First-principles data

r2SCAN meta-GGA gives CdSnTe2 in R-3m a density ρ of 6.710 g cm⁻³, a nearest-neighbor distance averaged over all atoms of 3.098 Å, a cell parameter a of 4.408 Å, a length of lattice vector c of 42.91 Å and a mean bond length between the Cd site and its 6 nearest neighbours of 3.065 Å. r2SCAN meta-GGA predicts that ScPdCuNi3 in R3m has a density ρ of 8.474 g cm⁻³, a nearest-neighbor distance averaged over all atoms of 2.513 Å, a cell parameter a of 4.757 Å, a length of lattice vector c of 11.73 Å, a mean Ni–neighbor distance (6 nearest neighbors) of 2.382 Å and a mean Cu–neighbor distance (6 nearest neighbors) of 2.389 Å. r2SCAN meta-GGA gives F₆NaRbZr in P312, no. 149 a density ρ of 3.036 g cm⁻³, a nearest-neighbor distance averaged over all atoms of 2.140 Å, a cell parameter a of 5.847 Å, a length of lattice vector c of 5.794 Å and a mean bond length between the Na site and its 6 nearest neighbours of 2.294 Å. r2SCAN meta-GGA predicts that NbNi3 in P63/mmc has a density ρ of 9.282 g cm⁻³, a nearest-neighbor distance averaged over all atoms of 2.498 Å, a cell parameter a of 5.092 Å, a length of lattice vector c of 4.287 Å and a mean bond length between the Ni site and its 12 nearest neighbours of 2.569 Å. As measured, unstrained AlRu (B2, Pm-3m) has a density of 7.95 g/cm³. r2SCAN meta-GGA gives CsCl-type AlRu (-0.5% biaxial strain in the (110) plane) a density ρ of 8.073 g cm⁻³, a nearest-neighbor distance averaged over all atoms of 2.569 Å, a smallest first-neighbour distance of aluminum of 2.569 Å, a maximum first-shell bond length around aluminum of 2.584 Å and a perpendicular strain ε⊥ along the (110) normal of 0.355 %. r²SCAN+rVV10 gives GaGe₂SbSe₅ in P3m1, no. 156 a density ρ of 5.624 g cm⁻³, a nearest-neighbor distance averaged over all atoms of 2.635 Å, a cell parameter a of 3.837 Å, a length of lattice vector c of 16.95 Å and a mean bond length between the Ga site and its 6 nearest neighbours of 2.661 Å. In the lab, unstrained AlAs (cubic, F-43m) shows a density of 3.76 g/cm³ (300 K). r2SCAN meta-GGA gives AlAs (-1.5% biaxial strain in the (001) plane) a density ρ of 3.761 g cm⁻³, a nearest-neighbor distance averaged over all atoms of 2.445 Å, a smallest first-neighbour distance of arsenic of 2.445 Å, a maximum first-shell bond length around arsenic of 2.445 Å and a perpendicular strain ε⊥ along the (001) normal of 1.407 %. r2SCAN meta-GGA gives In4S5Te in C2/m a density ρ of 5.025 g cm⁻³, a nearest-neighbor distance averaged over all atoms of 2.602 Å, a cell parameter a of 16.31 Å, a b-axis lattice constant of 3.906 Å, a length of lattice vector c of 8.067 Å and a conventional unit cell angle β of 106.1 deg. GGA-PBEsol gives AlFe₂Ge in P4/mmm, no. 123 a density ρ of 7.739 g cm⁻³, a nearest-neighbor distance averaged over all atoms of 2.451 Å, a mean Al–neighbor distance (8 nearest neighbors) of 2.451 Å and a mean Ge–neighbor distance (8 nearest neighbors) of 2.451 Å. r2SCAN meta-GGA predicts that AlAuSc₂ in P4/mmm, no. 123 has a density ρ of 6.665 g cm⁻³, a nearest-neighbor distance averaged over all atoms of 2.926 Å, a cell parameter a of 3.314 Å, a length of lattice vector c of 7.122 Å and a mean bond length between the Au site and its 8 nearest neighbours of 2.909 Å. r2SCAN meta-GGA predicts that CsORb in F4̄3m, no. 216 has a density ρ of 4.569 g cm⁻³, a nearest-neighbor distance averaged over all atoms of 3.024 Å, a cell parameter a of 6.984 Å and a mean bond length between the O site and its 8 nearest neighbours of 3.024 Å. As measured, AgCl6Cs2Tl (Fm-3m) has a = 10.55 Å. r2SCAN meta-GGA gives cubic AgCl₆Cs₂Tl a density ρ of 4.400 g cm⁻³, a nearest-neighbor distance averaged over all atoms of 2.856 Å, a cell parameter a of 10.61 Å and a mean Cl–neighbor distance (2 nearest neighbors) of 2.652 Å. r2SCAN meta-GGA gives Ti4C2GeZn in P-6m2 a density ρ of 5.436 g cm⁻³, a nearest-neighbor distance averaged over all atoms of 2.281 Å, a cell parameter a of 3.066 Å, a length of lattice vector c of 13.26 Å and a mean bond length between the Zn site and its 12 nearest neighbours of 2.958 Å. r2SCAN meta-GGA gives ordered Sn₀.₃₇₅Si₀.₆₂₅ in R3m, no. 160 a density ρ of 4.094 g cm⁻³, a nearest-neighbor distance averaged over all atoms of 2.479 Å, a cell parameter a of 4.115 Å, a length of lattice vector c of 41.20 Å and a mean bond length between the Sn site and its 4 nearest neighbours of 2.645 Å. r2SCAN meta-GGA gives Cl₄S₃SeZn₄ in P1, no. 1 a density ρ of 3.448 g cm⁻³, a nearest-neighbor distance averaged over all atoms of 2.267 Å, a cell parameter a of 5.874 Å, a b-axis lattice constant of 6.640 Å, a length of lattice vector c of 7.569 Å and a mean bond length between the Cl site and its 2 nearest neighbours of 2.324 Å. r2SCAN meta-GGA gives Al₆Ga₂Ru in P6̄2m, no. 189 a density ρ of 4.701 g cm⁻³, a nearest-neighbor distance averaged over all atoms of 2.578 Å, a cell parameter a of 7.114 Å, a length of lattice vector c of 3.243 Å and a mean bond length between the Ru site and its 9 nearest neighbours of 2.561 Å. HSE06 hybrid DFT gives Cs2Li4BrCl5 in I-42m a density ρ of 2.883 g cm⁻³, a nearest-neighbor distance averaged over all atoms of 2.603 Å, a cell parameter a of 5.751 Å, a length of lattice vector c of 19.18 Å, a mean Br–neighbor distance (2 nearest neighbors) of 2.520 Å and a mean Cl–neighbor distance (2 nearest neighbors) of 2.435 Å. HSE06 hybrid DFT gives F₄GaRb in P4/mmm, no. 123 a density ρ of 4.046 g cm⁻³, a cell parameter a of 3.850 Å and a mean bond length between the Rb site and its 8 nearest neighbours of 3.043 Å. r2SCAN meta-GGA predicts that Ni₂Pt₃ in C2/m, no. 12 has a density ρ of 17.11 g cm⁻³, a nearest-neighbor distance averaged over all atoms of 2.620 Å, a cell parameter a of 8.356 Å, a b-axis lattice constant of 3.821 Å, a length of lattice vector c of 5.879 Å and a conventional unit cell angle β of 133.4 deg. r2SCAN meta-GGA gives BeBi₄Ge₂Zn in I4̄, no. 82 a density ρ of 7.344 g cm⁻³, a nearest-neighbor distance averaged over all atoms of 2.616 Å, a cell parameter a of 6.188 Å, a length of lattice vector c of 12.46 Å and a mean bond length between the Bi site and its 4 nearest neighbours of 2.689 Å. r2SCAN meta-GGA gives C₂SiZr in Pmn2₁, no. 31 a density ρ of 5.054 g cm⁻³, a nearest-neighbor distance averaged over all atoms of 1.956 Å, a cell parameter a of 3.323 Å, a b-axis lattice constant of 7.992 Å, a length of lattice vector c of 3.546 Å and a mean bond length between the Zr site and its 4 nearest neighbours of 2.326 Å. GGA-PBEsol predicts that ordered LaAl₀.₇₅Ga₀.₂₅ in Cm, no. 8 has a density ρ of 5.291 g cm⁻³, a nearest-neighbor distance averaged over all atoms of 2.911 Å, a cell parameter a of 8.983 Å, a b-axis lattice constant of 8.512 Å, a length of lattice vector c of 6.215 Å and a conventional unit cell angle β of 111.1 deg. r2SCAN meta-GGA gives K₃PSSe₃ in Cm, no. 8 a density ρ of 2.780 g cm⁻³, a nearest-neighbor distance averaged over all atoms of 2.514 Å, a cell parameter a of 8.325 Å, a b-axis lattice constant of 11.22 Å, a length of lattice vector c of 6.739 Å and a conventional unit cell angle β of 127.7 deg. GGA-PBEsol predicts that Al₂MoNi in Fm3̄m, no. 225 (+1% biaxial strain in the (001) plane) has a density ρ of 6.445 g cm⁻³, a nearest-neighbor distance averaged over all atoms of 2.594 Å, a smallest first-neighbour distance of molybdenum of 2.594 Å, a maximum first-shell bond length around molybdenum of 2.594 Å and a perpendicular strain ε⊥ along the (001) normal of -1.150 %. r²SCAN+rVV10 gives Hf₃O₈W in P6̄m2, no. 187 a density ρ of 9.401 g cm⁻³, a nearest-neighbor distance averaged over all atoms of 2.099 Å, a cell parameter a of 3.025 Å, a length of lattice vector c of 18.89 Å and a mean bond length between the O site and its 3 nearest neighbours of 2.099 Å. HSE06 hybrid DFT gives CdHgZn2Te4 in P-42m a density ρ of 6.180 g cm⁻³, a nearest-neighbor distance averaged over all atoms of 2.717 Å, a cell parameter a of 6.335 Å, a length of lattice vector c of 6.388 Å and a mean bond length between the Te site and its 4 nearest neighbours of 2.753 Å. r2SCAN meta-GGA gives BiK₂Te₄Y in P2/m, no. 10 a density ρ of 5.036 g cm⁻³, a nearest-neighbor distance averaged over all atoms of 3.225 Å, a cell parameter a of 7.885 Å, a b-axis lattice constant of 4.529 Å, a length of lattice vector c of 8.589 Å and a conventional unit cell angle β of 107.6 deg. GGA-PBEsol gives Ge₂TaTi in Pmmm, no. 47 a density ρ of 9.791 g cm⁻³, a nearest-neighbor distance averaged over all atoms of 2.756 Å, a cell parameter a of 3.351 Å, a b-axis lattice constant of 3.372 Å, a length of lattice vector c of 5.614 Å and a mean bond length between the Ge site and its 12 nearest neighbours of 2.867 Å. r2SCAN meta-GGA predicts that GaPtSr in P6̄m2, no. 187 has a density ρ of 8.019 g cm⁻³, a nearest-neighbor distance averaged over all atoms of 2.779 Å, a cell parameter a of 4.301 Å, a length of lattice vector c of 4.556 Å and a mean bond length between the Ga site and its 3 nearest neighbours of 2.483 Å. When AgGaGeSe4 (tetragonal, I-42d) is measured, the density is 5.389 g/cm³ (calculated from X-ray cell). r2SCAN meta-GGA gives AgGaGeSe₄ in I4̄, no. 82 a density ρ of 5.266 g cm⁻³, a nearest-neighbor distance averaged over all atoms of 2.426 Å, a cell parameter a of 5.834 Å, a length of lattice vector c of 10.49 Å and a mean bond length between the Ge site and its 4 nearest neighbours of 2.381 Å. r2SCAN meta-GGA predicts that AlBa₂Zn in P4/mmm, no. 123 has a density ρ of 4.319 g cm⁻³, a nearest-neighbor distance averaged over all atoms of 3.579 Å, a cell parameter a of 5.887 Å, a length of lattice vector c of 4.071 Å and a mean bond length between the Al site and its 8 nearest neighbours of 3.579 Å. r2SCAN meta-GGA gives AuCu₃Pt₂ in P4/mmm, no. 123 a density ρ of 15.69 g cm⁻³, a nearest-neighbor distance averaged over all atoms of 2.600 Å, a cell parameter a of 3.051 Å, a length of lattice vector c of 8.845 Å and a mean bond length between the Pt site and its 14 nearest neighbours of 2.775 Å.